DFT results

ZnGeSi2N4 [I-4, no. 82] was studied in PET-OMat-S (machine-learned potential), where its formation enthalpy equals -0.48 eV per atom. HfTi2NiSi4 [Pm] (-1% biaxial strain in the (010) plane) was studied in PBEsol, where its unit cell dimension a equals 5.000 Å, its cell parameter along the b axis equals 3.718 Å, its unit-cell parameter c equals 6.177 Å, its mass density equals 6.495 g/cm3, its average distance from each atom to its closest neighbor equals 2.436 Å and its minimum first-shell distance around Ti equals 2.510 Å. Within PET-OMAD-S (machine-learned potential), Bi5Sb3 [R3m] is found to have a bulk elastic modulus of 37 GPa. Within MACE-MPA-0 (machine-learned potential), MgCd4O5 [R-3m, no. 166] is found to have a wavenumber of the lowest-lying optical phonon at the Brillouin zone centre (negative if imaginary) of 56.15 cm-1. Ba2LaTaO6 [R-3, no. 148] was studied in PBEsol, where its hole effective mass (harmonic mean over directions) equals 1.474 m_0. W3Pt [Cmmm, no. 65] (at 4.5 GPa) was studied in PW91, where its DOS within ~0.2 eV of E_F equals 0.546 states/eV per atom and its mean carrier speed at the Fermi energy equals 5.698 10⁵ m/s. InGaAsSb [Pmm2, no. 25] was studied in PBE, where its cell volume per atom equals 29.8 Å³ per atom. As measured, AuZn (Pm-3m) has a volume of 15.58 Å³/atom (diffraction). B2 AuZn was studied in vdW-DF, where its cell volume per atom equals 17.3 Å³ per atom. As measured, FeB (Pnma) has an ordered moment of 1.1 μB (for Fe, 4 K, magnetisation). Within PBE, beta-iron monoboride [Pnma, no. 62] is found to have a DOS within ~0.2 eV of E_F of 0.798 states/eV per atom, an electron spin polarization in an energy window around E_F of -72.16 % and a maximum local spin moment of 1.233 μ_B. Within LDA, GeBi2In2Se7 [P-3m1] (remark: doubtful: it includes the strain energy of another functional's geometry) is found to have a formation enthalpy of -0.37 eV per atom. Within MACE-MPA-0 (machine-learned potential), Ba2SrTi3O9 [Cmmm] (+1% biaxial strain in the (001) plane) is found to have a cell volume per atom of 13.0 Å³ per atom. Within SevenNet-0 (machine-learned potential), NbRuCoAl [P4mm, no. 99] (-1.6% biaxial strain in the (001) plane) (remark: doubtful: it relaxed to a cell whose proportions differ from the given one's by over 8%) is found to have a strain energy of 2.654 meV/atom and a mean in-plane stress (negative in compression) of -1.926 GPa. RhPtAl2 [P4/mmm] was studied in PBE, where its single-crystal elastic constant C44 equals 89.58 GPa, its direction-averaged Drude plasma frequency equals 6.282 eV, its in-plane Drude plasma frequency equals 7.067 eV, its Drude ħω_p (c-axis component) equals 4.302 eV, its direction-averaged ρλ equals 9.832 10⁻¹⁶ Ω m² and its (ρλ)_ab equals 7.589 10⁻¹⁶ Ω m². Within PBE, In2AsP [P-4m2, no. 115] is found to have a unit cell dimension a of 4.293 Å, a unit-cell parameter c of 6.075 Å, a mass density of 4.976 g/cm3 and an average distance from each atom to its closest neighbor of 2.615 Å. CrFeNi2P2 [P-62m, no. 189] (+3% biaxial strain in the (0001) plane) was studied in PBE (remark: doubtful), where its strain energy equals 13.49 meV/atom. Within r2SCAN, MoCo [R-3m] is found to have a DOS within ~0.4 eV of E_F of 0.825 states/eV per atom and a maximum local spin moment of 1.685 μ_B.